We ran r²SCAN+rVV10 on tetragonal Na<sub>3</sub>PS<sub>4</sub> in P-42<sub>1</sub>c and found that its atomic volume is 21 A^3/atom. When it is measured, the volume is 21.44 Å³/atom (300 K, diffraction).
When Bi6Cu3S10I in Pnma is calculated with r²SCANh, the atomic volume is 24 A^3/atom. Measurements on it find a volume of 23.98 Å³/atom (296 K, diffraction).
We ran optB86b-vdW on B2 PdIn and found that its atomic volume is 18 A^3/atom.
When EuCdGeS<sub>4</sub> in Ama2 is calculated with B3LYP, the atomic volume is 26 A^3/atom.
We ran PET-MAD (a learned potential that was trained on r²SCAN), at its own relaxed structure and not DFT's on Hf<sub>3</sub>Ge<sub>2</sub> in P4/mbm and found that its atomic volume is 19 A^3/atom.
We ran HSE06+D3 on garnet-type Co<sub>3</sub>Al<sub>2</sub>Si<sub>3</sub>O<sub>12</sub> (remark: D3 may have made this false) and found that its atomic volume is 9 A^3/atom. As measured, it has a volume of 9.40 Å³/atom (diffraction).
When K<sub>3</sub>Mo<sub>10</sub>O<sub>30</sub> in C2/m is calculated with LAK, the atomic volume is 14 A^3/atom. As measured, K3Mo10O30 (C2/m) has a volume of 14.08 Å³/atom (diffraction).
We ran r²SCAN0 on cubic CrN and found that its atomic volume is 9 A^3/atom. Experiment gives CrN (Fm-3m) a volume of 8.92 Å³/atom (diffraction).
We ran OFR2 on Pb<sub>4</sub>Ga<sub>4</sub>GeS<sub>12</sub> in P-42<sub>1</sub>c and found that its atomic volume is 23 A^3/atom. In the lab, it shows a volume of 23.43 Å³/atom (293 K, diffraction).
When Bi4GeTe7 in P-3m1 is calculated with r²SCAN, the atomic volume is 35 A^3/atom.
When Bi<sub>2</sub>Ga<sub>4</sub>O<sub>9</sub> in Pbam is calculated with DFT-LDA, the atomic volume is 13 A^3/atom. Experimentally, it has a volume of 12.65 Å³/atom (293 K, diffraction).
When TiOBr in Pmmn is calculated with GGA-PBEsol, the atomic volume is 18 A^3/atom. In experiments on it, the volume is 18.77 Å³/atom (diffraction).
We ran PBE0 on LaAu in Pnma and found that its atomic volume is 28 A^3/atom.
When orthorhombic CaCl<sub>2</sub> in Pnnm is calculated with vdW-DF2, the atomic volume is 29 A^3/atom. As measured, it has a volume of 28.09 Å³/atom (diffraction).
When CaTa<sub>4</sub>O<sub>11</sub> in P6<sub>3</sub>22 is calculated with HSE06+D3, the atomic volume is 13 A^3/atom. Experiment gives CaTa4O11 (P6322) a volume of 12.84 Å³/atom (diffraction).
When cubic CaZrO<sub>3</sub> in Pm-3m is calculated with rVV10, the atomic volume is 14 A^3/atom. When CaZrO3 (Pm-3m) is measured, the volume is 12.99 Å³/atom (diffraction).